DFT results

At the WC level, intermetallic V2Pd3Zn (P4/mmm) shows an electronic DOS in a window of about ±0.2 eV centered on the Fermi energy of 0.751 states/eV per atom.

According to r2SCAN, titanium molybdenum germanide (TiMoGe) (Pnma) (under 2.5 GPa pressure) has a cell volume per atom of 15.6 Å³/atom.

According to PBEsol, intermetallic Ir5Co (C2/m) (spiral order, spins rotating in 120° steps) has an electronic DOS in a window of about ±0.4 eV centered on the Fermi energy of 1.195 states/eV per atom and a highest spin magnetic moment among all atomic sites of 0.072 μ_B.

According to rVV10, C18H16N2O4 (P-1) (-3% biaxial strain in (100), no Poisson relaxation) has a strain energy of 2.392 meV/atom and an avg. in-plane stress (+ = tension) of -1.522 GPa.

According to PET-MAD-S 1.6 (machine-learned potential), rubidium magnesium cadmium fluoride (Rb2MgCdF6) (Fm-3m) has a Hill-averaged shear modulus GH of 32.97 GPa, an isotropic Young's modulus in the Voigt–Reuss–Hill (VRH) scheme of 85.17 GPa, an elastic constant C11 of 123.3 GPa, an elastic constant C12 of 40.54 GPa, an elastic constant C44 of 28.31 GPa and a Poisson's ratio from the Hill-averaged bulk and shear moduli of 0.292.

According to HSE06+D3(BJ), C7H3ClN2O2 (P-1) (under 3 GPa pressure) has a calculated Eg of 3.55 eV.

At the PBEsol level, CuAu-ordered GaP0.5As0.5 ((001) biaxial strain, ε = -1%) shows a strain energy of 1.862 meV/atom and an avg. in-plane stress (+ = tension) of -1.328 GPa.

At the PET-OMAD-S (machine-learned potential) level, manganese boride (Mn2B) (I4/mcm) (-3% [100] uniaxial strain) shows a strain energy of 10.16 meV/atom and a uniaxial stress (tension positive) of -12.51 GPa.

At the PBEsol level, Ba2AgLiTe2F2 (P-4m2) shows a lowest optical-branch frequency at the BZ center (negative for an imaginary mode) of 52.53 cm^-1, a mean electronic dielectric constant ε∞ of 5.783 and a static refractive index n(0) averaged over directions of 2.405.

At the HSE03 level, TaSiGe (P3112) (-2.4% [0001] uniaxial strain) shows an electronic DOS in a window of about ±0.2 eV centered on the Fermi energy of 0.289 states/eV per atom, a strain energy of 12.96 meV/atom and a uniaxial stress (tension positive) of -11.73 GPa.

According to PET-OMat-S (machine-learned potential), intermetallic Fe10CoPd (P-1) has an E_form of 0.01 eV atom⁻¹.

At the r2SCAN level, intermetallic CsSn4Bi3 (P4/mmm) shows an E_form of -0.03 eV atom⁻¹.

According to SCAN+rVV10, K5AuO2Se (P4/mmm) (remark: doubtful) has a direction-averaged hole mass mh (harmonic mean) of 2.171 m0.

According to r2SCAN+D3(BJ), C7H16F3NO3S (P-1) (under 0.5 GPa pressure) has a cell volume per atom of 9.0 Å³/atom. Experiment gives C7H16F3NO3S (P-1) at ambient pressure a volume of 10.01 Å³/atom (173 K, diffraction).

According to HSE06, intermetallic PdGa (Pm-3m) has a calculated Eg of 0.00 eV.

At the r2SCAN level, BaRuPF (P4/nmm) (+1% [100] uniaxial strain) shows a cell volume per atom of 19.6 Å³/atom.